Cu2Au2Ag (C2/c) / HSE03 / density of states within about 0.2 eV of the Fermi level: 0.230 states/eV per atom
L10 manganese aluminum, uniaxial [100] strain of -0.5% / DFT (PBEsol) / net moment: 1.14 μB per atom
CaRu$_2$Zn$_2$B (P4/mmm) / DFT (PBEsol) / lowest optical phonon at the zone centre (negative if imaginary): 92.20 cm⁻¹ / resistivity from phonons at 300 K (in the basal plane): 46.06 μΩ cm / resistivity from phonons at 300 K (along c): 45.38 μΩ cm / electron-phonon coupling constant λ: 0.583 / electrons' mean free path at 300 K: 3.891 nm
Sr$_4$Zr$_3$PbO$_{12}$ (Im$\bar{3}$m) / r²SCAN+rVV10 (remark: doubtful) / hole mass (harmonic mean over directions): 1.276 m_e
AgIn$_2$ (Fm$\bar{3}$m) / DFT (PBEsol) / volume: 23.6 Å³ per atom [experiment: AgIn2 (I4/mcm): volume = 22.17 Å³/atom (diffraction)]
Mg$_6$SSe$_2$Te$_3$ (Pm), +2.4% biaxial strain parallel to (100), zero out-of-plane strain / DFT (PBEsol) / static permittivity: 8.2
MgZn$_3$S$_2$Te$_2$ (C2), uniaxial [100] strain of +1.6% / PET-OMat-S (machine-learned potential) / energy relative to the unstrained cell: 1.009 meV/atom / uniaxial stress, positive in tension: 0.807 GPa
K$_2$TlVSe$_4$ (I$\bar{4}$2m), at 1 gigapascals / DFT (PBEsol) (remark: doubtful) / static permittivity: 14.4